DFT results

Within DFT-PBE, monoclinic HfZrTi2O8 (space group Pm) is found to have an E_form of -3.20 eV/atom. NbWTa2S3Te3Se2 (space group P3m1) was studied in DFT (LDA), where its density of electronic states g(E) within roughly 0.4 eV on either side of the Fermi level equals 0.625 states/eV per atom. Within PET-OMAD-S (machine-learned potential), orthorhombic InScAlAs3 (space group Imm2) is found to have a shear modulus (VRH average) of 12.46 GPa and an isotropic Young's modulus in the Voigt–Reuss–Hill (VRH) scheme of 34.99 GPa. Within DFT-PBEsol, hexagonal VSiC2 (space group P63mc) (at a pressure of 5 GPa) is found to have a density of electronic states g(E) within roughly 0.2 eV on either side of the Fermi level of 0.512 states/eV per atom. Within DFT-PBEsol, alpha-lithium oxide (+3.6% isotropic strain within the (001) plane) is found to have a minimum optical phonon frequency ω_min at the Γ point (imaginary modes negative) of 390.6 cm^-1, a mean clamped-ion dielectric constant of 2.955, an orientationally averaged refractive index in the long-wavelength limit of 1.719 and an extraordinary minus ordinary refractive index of 0.006. In the lab, unstrained Li2O (Fm-3m) shows an electronic permittivity of 2.68 (infrared reflectivity) and a refractive index of 1.644 (at 589.3 nm, 293 K). Within DFT (LDA), trigonal HfZrCN (space group P3m1) is found to have an E_form of -1.02 eV/atom. Within CHGNet 0.3.0 (machine-learned potential), rhombohedral Li4RuCo3O8 (space group R-3m) is found to have a shear modulus (VRH average) of 40.91 GPa, an isotropic Young's modulus in the Voigt–Reuss–Hill (VRH) scheme of 108.4 GPa, a C11 of 189.6 GPa, a C12 of 87.49 GPa, a C13 of 63.19 GPa and a C33 of 140.6 GPa. Within PW91, hexagonal CdZn (space group P-6m2) is found to have an average volume per atom of 19.1 A^3/atom. orthorhombic chromium(II) orthosilicate (space group Fddd) was studied in DFT-PBE, where its magnetic moment per atom equals 0.00 μB/atom. Within MACE-MPA-0 (machine-learned potential), tetragonal Ba3Ti2SnO9 (space group P4/mmm) is found to have an average volume per atom of 13.6 A^3/atom. AuAg5Cl6 (space group R3) was studied in GFN1-xTB (tight binding), where its K0 equals 42 GPa. Within revPBE, chalcopyrite MgSnAs2 is found to have a theoretical bandgap of 0.33 eV. Within DFT-PBEsol, Mg2PI (space group P3m1) is found to have an average volume per atom of 29.7 A^3/atom. Within DFT (LDA), trigonal Al2PAs (space group P3m1) is found to have an average volume per atom of 21.2 A^3/atom. rhombohedral lithium indium oxide (space group R-3m) was studied in DFT (LDA) (remark: doubtful: it includes the strain energy of another functional's geometry), where its total-energy difference E − E_P4/mmm equals -258.5 meV/atom. Within PBE+U, cubic K2TaSbO6 (space group Fm-3m) (remark: doubtful) is found to have a hole conductivity effective mass (directional harmonic mean) of 1.431 m₀. Rb2SrCaBr6 (space group P21/c) was studied in DFT-PBE, where its theoretical bandgap equals 4.50 eV. Within DFT-PBEsol, monoclinic titanium orthosilicate (space group P2) is found to have a unit cell dimension a of 5.817 Å, a b lattice parameter of 5.332 Å, a cell parameter along the c axis of 9.231 Å, a D_calc of 2.435 g cm⁻³, a ⟨dNN⟩ of 1.674 Å and a conventional-cell β of 90.14 degrees. VNbS4 (space group Cmmm) was studied in DFT-PBE, where its density of electronic states g(E) within roughly 0.2 eV on either side of the Fermi level equals 0.657 states/eV per atom. rhombohedral CuSbF4 (space group R-3m) was studied in SevenNet-0 (machine-learned potential) (remark: without LO-TO splitting), where its ω_max(Γ) equals 373 cm^-1. Within GLLB-SC, Cs2AgBiCl6 double perovskite (space group Fm-3m) (-1.2% biaxial strain in the (111) plane) is found to have a hole conductivity effective mass (directional harmonic mean) of 0.470 m₀. Within PET-OMat-S (machine-learned potential), triclinic Pb11Si (space group P1) is found to have an E_form of 0.10 eV/atom. orthorhombic InCuOTe (space group Pmm2) (at a pressure of 2 GPa) was studied in DFT-PBEsol, where its density of electronic states g(E) within roughly 0.2 eV on either side of the Fermi level equals 0.302 states/eV per atom and its ⟨vF⟩ equals 4.143 10⁵ m/s. hexagonal Ti12In2GaSn (space group P-6m2) was studied in DFT (LDA), where its theoretical bandgap equals 0.00 eV.